Calculated properties

tetragonal Sn2HfBa3O9 [P4/mmm] was studied in DFT (PBE), where its density equals 7.302 g/cm³, its mean distance to the nearest neighbour equals 2.266 Å, its lattice constant a equals 4.199 Å, its lattice constant c equals 12.54 Å and its mean distance from the Sn site to its 6 nearest neighbours equals 2.096 Å. Within r2SCAN meta-GGA, monoclinic V3IrO8 [C2/m] is found to have a density of 6.577 g/cm³, a mean distance to the nearest neighbour of 1.908 Å, a lattice constant a of 9.109 Å, a lattice constant b of 5.699 Å, a lattice constant c of 4.601 Å and a β of the conventional cell of 90.32 °. orthorhombic Hf3GeO8 [Pmmm] was studied in r2SCAN meta-GGA, where its density equals 8.694 g/cm³, its mean distance to the nearest neighbour equals 2.007 Å, its lattice constant a equals 3.134 Å, its lattice constant b equals 6.660 Å, its lattice constant c equals 6.737 Å and its mean distance from the Hf site to its 6 nearest neighbours equals 2.063 Å. Within r2SCAN meta-GGA, cubic Pt3La3Sb4 [I-43d] is found to have a density of 9.736 g/cm³, a mean distance to the nearest neighbour of 2.881 Å, a lattice constant a of 10.05 Å and a mean distance from the Sb site to its 3 nearest neighbours of 2.797 Å. CsCl-type CoBe was studied in DFT (PBEsol), where its density equals 6.686 g/cm³, its mean distance to the nearest neighbour equals 2.221 Å, its lattice constant a equals 2.565 Å and its mean distance from the Co site to its 8 nearest neighbours equals 2.221 Å. Experiment gives it a density of 6.307 g/cm³ (X-ray density) and a = 2.624 Å (B2). Within DFT (PBEsol), cubic In2Ba6NF [Fm-3m] (-3.6% uniaxial strain along [001]) is found to have a density of 5.482 g/cm³, a mean distance to the nearest neighbour of 2.893 Å, a shortest distance from Ba to its first shell of neighbours of 2.606 Å, a longest distance from Ba to its first shell of neighbours of 2.892 Å and a mean transverse strain of 1.297 %. Within r2SCAN meta-GGA, monoclinic ordered HfSe0.5Te1.5 [Pm] is found to have a density of 7.264 g/cm³, a mean distance to the nearest neighbour of 2.779 Å, a lattice constant a of 6.823 Å, a lattice constant b of 3.944 Å, a lattice constant c of 6.956 Å and a β of the conventional cell of 90.32 °. tetragonal Hf3Si2 [P4/mbm] was studied in r2SCAN meta-GGA, where its density equals 10.98 g/cm³, its mean distance to the nearest neighbour equals 2.619 Å, its lattice constant a equals 6.996 Å, its lattice constant c equals 3.655 Å and its mean distance from the Hf site to its first shell of neighbours equals 2.766 Å. In the lab, it shows a density of 10.92 g/cm³ (U3Si2 type) and a = 6.988, c = 3.675 Å (X-ray diffraction).